DFT results

formula, space group, theory, remark, result, measured
Ca4IrO6, R-3c, HSE, -, electronic part of the relative permittivity (εel) 4.33; index of refraction 2.08; double refraction 0.025; below-gap reflectance 0.123; electronic polarizability αe 17.6 Å³ per formula unit, -
Cs2O7U2, C2/m, r²SCAN, -, electronic part of the relative permittivity (εel) 3.71; ionic dielectric constant 9.03; index of refraction 1.93; double refraction 0.252; below-gap reflectance 0.100; electronic polarizability αe 24.8 Å³ per formula unit, -
CsFeO8Se2, P-3m1, r²SCAN+U and HSE06, has imaginary modes, electronic part of the relative permittivity (εel) 2.83; index of refraction 1.68; double refraction 0.083; below-gap reflectance 0.065; electronic polarizability αe 19.6 Å³ per formula unit; highest polar LO phonon frequency 979 1/cm, -
As2Ba4Te, I41/amd, r²SCAN and r²SCAN+rVV10, has imaginary modes, electronic part of the relative permittivity (εel) 6.42; index of refraction 2.53; double refraction 0.129; below-gap reflectance 0.188; electronic polarizability αe 45.9 Å³ per formula unit; highest polar LO phonon frequency 181 1/cm, -
FeO3Tl, Pnma, r²SCAN+U and HSE06, -, electronic part of the relative permittivity (εel) 6.56; ionic dielectric constant 48.5; index of refraction 2.56; double refraction 0.088; below-gap reflectance 0.192; electronic polarizability αe 8.87 Å³ per formula unit, -
BaN2V, Cmce, r²SCAN, -, electronic part of the relative permittivity (εel) 13.6; ionic dielectric constant 10.9; index of refraction 3.69; double refraction 1.193; below-gap reflectance 0.329; electronic polarizability αe 12.7 Å³ per formula unit, -
dehydrated K-natrolite (Al2K2O10Si3), -, r²SCAN, -, electronic part of the relative permittivity (εel) 2.29; ionic dielectric constant 7.16; index of refraction 1.51; double refraction 0.015; below-gap reflectance 0.042; electronic polarizability αe 17.9 Å³ per formula unit, -
Mg3Mn4O7, Immm, HSE, -, electronic part of the relative permittivity (εel) 3.92; index of refraction 1.98; double refraction 0.010; below-gap reflectance 0.108; electronic polarizability αe 17.0 Å³ per formula unit, -
cubic CdCl3Cs, Pm-3m, HSE, -, electronic part of the relative permittivity (εel) 3.13; index of refraction 1.77; double refraction 0.000; below-gap reflectance 0.077; electronic polarizability αe 14.1 Å³ per formula unit, "CdCl3Cs (P63/mmc): refractive index = 1.737 (at 589 nm, in the basal plane, grain immersion in white light)"
Sr2IrO5, Pnma, HSE, -, electronic part of the relative permittivity (εel) 5.22; index of refraction 2.29; double refraction 0.093; below-gap reflectance 0.153; electronic polarizability αe 15.1 Å³ per formula unit, -
Nb2O7Sr2, C2/m, r²SCAN, -, electronic part of the relative permittivity (εel) 3.22; ionic dielectric constant 9.82; index of refraction 1.79; double refraction 0.089; below-gap reflectance 0.081; electronic polarizability αe 19.9 Å³ per formula unit, "Nb2O7Sr2 (Cmc21): refractive index = 2.16 (at 589 nm, middle principal value)"
In2S3, Fddd, HSE, -, electronic part of the relative permittivity (εel) 6.84; index of refraction 2.61; double refraction 0.049; below-gap reflectance 0.200; electronic polarizability αe 18.2 Å³ per formula unit, "In2S3 (β, I41/amd): electronic permittivity = 6.5 (300 K, n-type); In2S3 (γ, P-3m1): refractive index = 3.06 (300 K, As-doped)"